How well do first-principles methods describe β-Cu3Fe4V6O24?

Volume
- experiment: 12.48 Å³/atom (diffraction)
- calculated, r²SCAN+U: 12.41 Å³/atom